At the r2SCAN+rVV10 level, Sn2PtS4Se2 (space group P-3m1, trigonal) shows an electron effective mass of 0.35 m_e.
According to MACE-MPA-0+D3(BJ) (machine-learned potential), BiSb3SeTe5 (space group Cm) has a cell volume per atom of 31.3 Å3/atom.
According to rigid-ion Morse (force field), Ba2TiSnO6 (space group Pmm2, orthorhombic) (+0.5% [001] uniaxial strain) (remark: doubtful) has a cell volume per atom of 13.5 Å3/atom.
According to DFT-PBE, Fe4Co3 (space group R3) (at 2.5 GPa) has a cell volume per atom of 11.3 Å3/atom.
According to AM05, cuprite Cu2O has a theoretical electronic band gap of 0.50 eV. Measurements on Cu2O (Pn-3m) find a band gap of 2.2 eV (direct).
According to PBE+D3, In2GaAlSe6 (space group Cm) has a hole eff. mass (directional harmonic avg.) of 0.766 m_e.
At the SevenNet-l3i5 (machine-learned potential) level, Mo4Al2CN (space group P-3m1, trigonal) (remark: without LO-TO splitting) shows a maximum zone-center phonon frequency (no LO-TO splitting) of 568 cm⁻¹.
According to DFT-PBEsol, TaSi7C8 (space group P3m1, trigonal) (remark: doubtful: it includes the strain energy of another functional's geometry) has an enthalpy of formation of -0.15 eV per atom.
At the SCAN level, D03 LaMg3 shows a density of states within about 0.2 eV of the Fermi energy of 0.473 states/eV per atom and an avg. Fermi velocity vF of 5.933 10⁵ m/s.
According to MACE-MPA-0 (machine-learned potential), Th2AlH4 (space group I4/mcm) has an isotropic shear modulus μ (Hill approximation) of 59.68 GPa, an E_VRH of 149.0 GPa, a C11 of 160.9 GPa, a C12 of 56.39 GPa, a C13 of 59.84 GPa and a C33 of 224.7 GPa.
According to DFT-HSE06, Ga3B2N5 (space group I-4m2, tetragonal) has a theoretical direct band gap of 4.337 eV.
According to DFT-HSE06, ZnO (space group P4/mmm, tetragonal) has a theoretical electronic band gap of 1.24 eV. In experiments on ZnO (phase not stated), the band gap is 3.37 eV (intrinsic ZnO).
At the DFT (LDA) level, ScInGeS (space group P3m1, trigonal) shows a density of states within about 0.2 eV of the Fermi energy of 0.232 states/eV per atom and an avg. Fermi velocity vF of 2.949 10⁵ m/s.
According to DFT-r2SCAN, In2BiSe4 (space group P4/nnc, tetragonal) has a hole eff. mass (directional harmonic avg.) of 1.476 m_e.
According to DFT-PBEsol, fcc Ag has a density of states within about 0.2 eV of the Fermi energy of 0.262 states/eV per atom, an avg. Fermi velocity vF of 14.21 10⁵ m/s, an isotropic shear modulus μ (Hill approximation) of 34.89 GPa, an E_VRH of 95.31 GPa, a C11 of 143.2 GPa and a C12 of 106.2 GPa. Experimentally, it has a shear modulus of 30.3 GPa (fcc), a Young's modulus of 82.7 GPa (fcc), a C11 of 122 GPa (fcc) and a C12 of 91.8 GPa.
At the DFT-PBEsol level, ordered AlAs0.5Sb0.5 (space group F-43m, cubic) (-0.5% (001) biaxial strain) shows a crystallographic density Dx of 4.015 g/cm^3, an average nearest-neighbour interatomic distance of 2.525 angstrom, a distance from aluminum to the closest atom in its first coordination shell of 2.491 angstrom, a longest Al bond length in the first coordination shell of 2.634 angstrom and an out-of-plane strain normal to (001) of 0.500 %.